{"formula": "TaVO5", "sg": "I4mm", "xc": "B3LYP", "theoretical minimum vertical band gap [eV]": 1.687}
{"formula": "La12Ni6Pb", "sg": "Im-3", "xc": "DFT (PBE)", "maximum site-projected spin moment [μ_B]": 0.000}
{"formula": "PbGe7", "sg": "P3m1", "xc": "SCAN", "DOS near EF (about ±0.2 eV) [states/eV per atom]": 0.113}
{"formula": "Mg4PdZn", "sg": "C2/m", "case": "-1% uniaxial strain along [010]", "xc": "DFT (PBE)", "theoretical VBM–CBM gap [eV]": 0.0}
{"formula": "BaAlSiH", "sg": "P3m1", "case": "-1.6% biaxial strain in the (0001) plane", "xc": "GW (G0W0 from LDA)", "theoretical VBM–CBM gap [eV]": 1.1}
{"formula": "MgHgZnTe3", "sg": "Imm2", "case": "+2% uniaxial strain along [010], other dimensions held", "xc": "DFT-LDA", "theoretical minimum vertical band gap [eV]": 0.585}
{"formula": "W3N8", "sg": "Cmmm", "xc": "SCAN", "DOS near EF (about ±0.4 eV) [states/eV per atom]": 0.750}
{"formula": "Mg2Cd2Zn3O7", "sg": "R3m", "xc": "RPBE", "atomic volume [A^3/atom]": 14}
{"formula": "ordered Ga0.75Al0.25P", "sg": "Amm2", "case": "-1% biaxial strain in the (001) plane", "xc": "PW91", "electron band mass [m₀]": 0.27}
{"formula": "Mg2CdZn3O6", "sg": "Pmmm", "case": "+1.6% biaxial strain in the (001) plane", "xc": "PBE0@PBE", "theoretical VBM–CBM gap [eV]": 3.2}
{"formula": "ordered Mg0.5Hg0.5Cl2", "sg": "P-4m2", "case": "at 2 GPa", "xc": "PBEsol+D3(BJ)", "atomic volume [A^3/atom]": 22}
{"formula": "Zr3Si3N8", "sg": "P-6", "xc": "PET-OMat-S (machine-learned potential)", "frequency of the lowest Γ-point optical mode (negative values denote imaginary frequencies) [1/cm]": -113.0}
{"formula": "Ti2CSn MAX phase", "case": "+1.6% biaxial strain in the (0001) plane", "xc": "DFT (PBEsol)", "εzz (z normal to the (0001) plane) [%]": -0.867}
{"formula": "SnSi2O6", "sg": "C222", "case": "+1.5% biaxial strain in the (001) plane", "xc": "DFT (PBEsol)", "largest O–ligand distance in the first coordination shell [Å]": 1.633, "εzz (z normal to the (001) plane) [%]": -2.067}
{"formula": "SnSi6C7", "sg": "R3m", "xc": "DFT (PBE)", "a [Å]": 3.165, "cell length c [Å]": 54.62, "D_calc [g/cm3]": 3.902, "average nearest-neighbor distance [Å]": 1.905}
{"formula": "Ba2TiVS6", "sg": "P-3m1", "case": "+2% biaxial strain in the (0001) plane, other dimensions held", "xc": "DFT (PBEsol)", "maximum site-projected spin moment [μ_B]": 0.261}
{"formula": "ordered SnZrS0.5Se3.5", "sg": "P3m1", "xc": "DFT (PBEsol)", "remark": "doubtful: the gap is so narrow that the bands may be inverted", "directional harmonic mean hole mass ⟨1/mh*⟩⁻¹ [m₀]": 0.264}
{"formula": "MgZn2O3", "sg": "Imm2", "case": "at 10 GPa", "xc": "PBE+D3", "theoretical VBM–CBM gap [eV]": 1.7, "experiment": "MgZn2O3 (alloy, P63mc): band gap = 3.99 eV (film, optical transmission)"}
{"formula": "CoPt2Ni", "sg": "Pmmm", "xc": "SevenNet-l3i5 (machine-learned potential)", "remark": "without LO-TO splitting", "highest phonon wavenumber at q = 0 (without LO–TO splitting) [1/cm]": 251}
{"formula": "anatase-type ZrO2", "sg": "I41/amd", "xc": "DFT (PBEsol)", "theoretical VBM–CBM gap [eV]": 3.9, "experiment": "ZrO2 (phase not stated): band gap = 5.8 eV"}
{"formula": "NbWO4", "sg": "Cmmm", "xc": "PW91", "DOS near EF (about ±0.2 eV) [states/eV per atom]": 0.517}
{"formula": "LaNdH6", "sg": "R-3m", "xc": "r2SCAN meta-GGA", "maximum site-projected spin moment [μ_B]": 2.750}
{"formula": "thortveitite-type In2Ge2O7", "sg": "C2/m", "case": "+3% biaxial strain in the (001) plane", "xc": "DFT (PBEsol)", "energy difference ΔE with respect to the unstrained lattice [meV atom⁻¹]": 12.08, "mean in-plane normal stress in the tension-positive convention [GPa]": 5.060}
{"formula": "CuHgI4", "sg": "P-4m2", "xc": "r²SCAN+rVV10", "atomic volume [A^3/atom]": 36}